Simulation summary

Calculations on rutile-type MnF2 with r2SCAN+D3 (remark: D3 may have made this false; in its own antiferromagnetic order) yield a magnetic moment of 0.00 μB per atom.

Calculations on VMg2BiO6 in Pnma, No. 62 with r2SCAN+D4 yield a formation energy of -2.53 eV per atom.

With SCAN, we obtain for B3 BeS a volume of 14.4 Å³ per atom.

Calculations on BiPdLa in F-43m, No. 216 with B3LYP yield an elastic constant C33 of 114 GPa, an elastic constant C44 of 28.8 GPa and an elastic constant C66 of 28.8 GPa.

Calculations on beta-AlK3F6 in I4/m, No. 87 with revTPSS yield a lattice constant a of 13.443 Å and a lattice constant c of 8.664 Å.

Calculations on RhPb in P6/mmm with MACE-MPA-0 (a learned potential that was trained on PBE), at its own relaxed structure and not DFT's yield a volume of 21.6 Å³ per atom. In the lab, RhPb (P6/mmm) shows a volume of 20.61 Å³/atom (diffraction).

With r2SCAN+rVV10, we obtain for NaCl-type RbI an elastic constant C33 of 33.2 GPa, an elastic constant C44 of 2.7 GPa and an elastic constant C66 of 2.7 GPa. Experiment gives it a C44 of 2.78 GPa (cubic, single crystal, 300 K).

With optB88-vdW, we obtain for Mo3Bi2O12 in P21/c, No. 14 a volume of 14.2 Å³ per atom. Measurements on Mo3Bi2O12 (P21/c) find a volume of 13.99 Å³/atom (diffraction).

Calculations on V3LiO8 in P21/m, No. 11 with RPBE (remark: the highest of several in any direction) yield a LO phonon at Γ of 1021 cm⁻¹.

Calculations on monoclinic B2S3 with AM05 (remark: it relaxed far from the starting structure) yield a lattice constant a of 8.832 Å, a lattice constant b of 10.851 Å, a lattice constant c of 24.680 Å and a cell angle β of 59.69 degrees.

Calculations on monoclinic GaTlSe2 with LAK yield a formation energy of -0.74 eV per atom.

Calculations on CsCl-type AuEr with AM05 yield a formation energy of -0.87 eV per atom.